* orthorhombic nickel palladium phosphide Ni₂PdP (Cmcm): r²SCAN V/N 11.8 Å³ per atom
* rhombohedral copper telluride Cu₄Te₃ (R3̄m): rev-vdW-DF2 V/N 21.9 Å³ per atom
* orthorhombic TaNb₂Sn intermetallic (Ama2): r²SCAN V/N 18.6 Å³ per atom
* Ni5O4S (P63/mmc): r²SCAN V/N 9.9 Å³ per atom
* InAlSe3S2 (Cc): r²SCAN V/N 26.5 Å³ per atom
* orthorhombic zinc gallium nitride Zn₃Ga₄N₆ (Pnnm): r²SCAN V/N 12.5 Å³ per atom
* monoclinic GeSi₂H₄ (P2₁/c): r²SCAN V/N 17.2 Å³ per atom
* orthorhombic platinum tin sulfide PtSnS₃ (Pnma): r2SCAN+rVV10 V/N 20.7 Å³ per atom
* AgMn2InSe4 (I-4): r2SCAN+rVV10 V/N 25.9 Å³ per atom
* CdGaAsSe (P3m1): r²SCAN V/N 25.5 Å³ per atom
* orthorhombic cadmium antimonide CdSb₂ (Pna2₁): r2SCAN+rVV10 V/N 35.4 Å³ per atom
* orthorhombic lanthanum aluminum telluride La₃AlTe₆ (Cmc2₁): r²SCAN V/N 36.5 Å³ per atom
* orthorhombic ruthenium zinc boride Ru₂ZnB₂ (Cmmm): r²SCAN V/N 10.5 Å³ per atom
* Al2Te3 (Imm2): r2SCAN+rVV10 V/N 31.9 Å³ per atom
* tetragonal BeSiAs₂ (P4̄m2): r²SCAN V/N 18.9 Å³ per atom
* hexagonal vanadium technetium germanide VTc₆Ge (P6̄m2): r²SCAN V/N 14.1 Å³ per atom
* orthorhombic beryllium sulfide (Imm2): r²SCAN V/N 15.5 Å³ per atom
* rhombohedral barium tantalum niobium oxide BaTaNbO₆ (R3): r2SCANh V/N 16.8 Å³ per atom
* rhombohedral MgAl₂SiO₆ (R3): r²SCAN V/N 8.5 Å³ per atom
* tetragonal Li₄CaLaInTe₂ (P4/nmm): r²SCAN V/N 27.3 Å³ per atom
* rhombohedral Li₂PbTeO₆ (R3): r2SCAN+rVV10 V/N 10.8 Å³ per atom
* monoclinic potassium tetratitanate (C2/m): r2SCAN+U V/N 13.1 Å³ per atom
* tetragonal titanium dinitride (I4/mmm): r²SCAN V/N 10.9 Å³ per atom
* cubic RbCuTeS₃ (P2₁3): r2SCAN+rVV10 V/N 29.9 Å³ per atom
* HfZr7N8 (Fm-3m): r²SCAN V/N 12.0 Å³ per atom
* rhombohedral scandium zirconium nitride Sc₃Zr₅N₈ (R3̄m): r²SCAN V/N 11.8 Å³ per atom
* hexagonal calcium magnesium silicide Ca₃Mg₆Si₅ (P6₃/m): r²SCAN V/N 21.6 Å³ per atom
* monoclinic BeZn₃Al₄Sb₄Te₄ (Pm): r2SCAN+rVV10 V/N 27.9 Å³ per atom
* Pr2O2Te (I4/mmm): r2SCAN+rVV10 V/N 21.6 Å³ per atom; vs expt.: volume = 21.16 Å³/atom (diffraction)
* titanium dioxide-OI (Pbca): HSE06 V/N 9.5 Å³ per atom; vs expt.: volume = 10.72 Å³/atom (diffraction)
* Cu3Fe4AuO8 (R-3m): PBE0 V/N 11.7 Å³ per atom
* monoclinic Li₅SbO₅ (C2/m): r²SCAN V/N 9.7 Å³ per atom; vs expt.: volume = 9.64 Å³/atom (diffraction)